DFT results

formula  symmetry  case  theory  remark  result  expt.
ZrTaSiGe  Pmm2  at 16 GPa  GGA-PBE  -  maximum distance from Si to its first-shell neighbors 3.012 Å; ΔV/V -9.520 %  -
WReS2Se2  P3m1  -  PBE+D3(BJ)  -  E_f -0.49 eV/atom  -
InGaAlP3  P3m1  -  GFN1-xTB (tight binding)  -  volume 23.2 Å^3/atom  -
CaCl2-type CaBr2  -  +1% uniaxial strain along [010], other dimensions held  GGA-PBEsol  -  average distance from each atom to its closest neighbor 2.874 Å; minimum first-shell distance around Ca 2.874 Å; maximum distance from Ca to its first-shell neighbors 2.901 Å  -
ZrSnS4  -  2D form, -1% biaxial strain in its plane  HSE06@PBE  -  valence band maximum below the vacuum level 7.13 eV  -
schuetteite (Hg3SO6)  P3121  +2.4% biaxial strain in the (0001) plane  rev-vdW-DF2  doubtful: the gap is so narrow that the bands may be inverted  CBM effective mass 0.30 m_e  -
ordered Sr0.5Ca0.5TiO3  I-42m  -  BLYP  doubtful  reciprocal of the direction-averaged inverse hole effective mass 1.763 m_e  -
MgO  Fm-3m  -  GGA-PBE  -  volume 9.8 Å^3/atom  volume 9.33 Å³/atom (298 K, diffraction)
Ga3ScO6  R32  -  MACE-MPA-0+D3(BJ) (machine-learned potential)  -  bulk modulus 193 GPa  -
Zn6S3SeTe2  P3m1  -  Stillinger-Weber (force field)  -  volume 23.3 Å^3/atom  -
CdHg6Se3Te4  R3m  -  Stillinger-Weber (force field)  -  G_VRH 16.66 GPa; isotropic Young's modulus in the Voigt–Reuss–Hill (VRH) scheme 44.59 GPa; second-order elastic constant C11 70.49 GPa; second-order elastic constant C12 35.16 GPa; second-order elastic constant C13 32.30 GPa; second-order elastic constant C33 72.41 GPa  -
CrVO3  R3c  +1.5% shear strain between [1-100] and [11-20]  PET-OMat-S (machine-learned potential)  -  E_strain 0.537 meV per atom; shearing stress (τ) 1.162 GPa  -
ordered Sc0.8Al0.2N  I4/mmm  -2% uniaxial strain along [100]  GGA-PBE  -  E_strain 5.615 meV per atom; axial stress under uniaxial loading (tensile positive) -8.062 GPa  -
TaVO5  Pm  -  GGA-PBE  -  reciprocal of the direction-averaged inverse hole effective mass 2.172 m_e  -
BaAg2ZrTe4  Cmm2  -  GGA-PBE  without LO-TO splitting  highest optical phonon frequency at Γ 232 1/cm  -
Zn2Pb  Fd-3m  -  r²SCAN  doubtful: it includes the strain energy of another functional's geometry  E_f 0.17 eV/atom  -
Al2AgCu  P-6m2  -  GGA-PBEsol  -  bulk modulus 111 GPa  -
defect chalcopyrite ZnGa2S4  -  -  GGA-PBE  -  CBM effective mass 0.22 m_e  -
InBi3Te3  R3m  -  optB88-vdW  doubtful: the average over energy may be far from the value at the Fermi level itself, and can even change the other way  DOS near E_F (about ±0.2 eV) 0.434 states/eV per atom  -
Pr4Mn3B6  R-3m  -  GGA-PBE  -  E_f -0.28 eV/atom  -
GaSc3N4  P-43m  -  r2SCANh  -  calculated energy gap 3.12 eV  -
TaNb2N3  Immm  at 4 GPa  GGA-PBEsol  -  volume 10.5 Å^3/atom  -
InAlO3  R3m  on the lattice of GaAlO3  WC  -  reciprocal of the direction-averaged inverse hole effective mass 4.243 m_e  -
face-centered cubic Cu  -  -  DFT-LDA  doubtful  G_VRH 65.20 GPa; isotropic Young's modulus in the Voigt–Reuss–Hill (VRH) scheme 176.4 GPa; second-order elastic constant C11 243.9 GPa; second-order elastic constant C12 176.8 GPa; second-order elastic constant C44 101.5 GPa; Poisson's ratio ν_H in the Hill approximation 0.352  shear modulus 48.3 GPa (293 K, 99.9% purity), Young's modulus 130 GPa (fcc), C11 176.2 GPa (fcc), C12 121.4 GPa (A1, single crystal, 298 K, adiabatic), C44 75.4 GPa (single crystal, 298 K, adiabatic), Poisson's ratio 0.34 (fcc, 293 K)
Cr2FeCoO6  R3  -  GGA-PBEsol  -  magnetization M 1.05 Bohr magnetons per atom  -
ordered Ge0.25Si0.75O2  C2/m  -  PET-OMAD-S (machine-learned potential)  -  volume 8.2 Å^3/atom  -
ordered NaTa0.5Nb0.5O3  R-3  -  GGA-PBE  -  volume 12.2 Å^3/atom  -
TiTaO4  P-421m  -2.25% biaxial strain in the (001) plane, other dimensions held  AM05  -  calculated energy gap 0.00 eV  -
cubic BaTiO3  Pm-3m  -  DFT-LDA  -  volume 12.3 Å^3/atom  volume 13.14 Å³/atom (298 K, diffraction)
Ti4HfCN4  R3m  -2.25% biaxial strain in the (0001) plane  DFT-LDA  -  DOS near E_F (about ±0.2 eV) 0.334 states/eV per atom; E_strain 17.83 meV per atom; average in-plane stress (tensile positive) -13.57 GPa  -
WVO4  P21/c  +1.6% biaxial strain in the (010) plane, other dimensions held  PET-OMat-S (machine-learned potential)  -  E_strain 8.266 meV per atom; average in-plane stress (tensile positive) 6.971 GPa  -
InGaO3  R-3  -0.8% uniaxial strain along [0001]  GGA-PBEsol  -  average lateral strain 0.254 %  -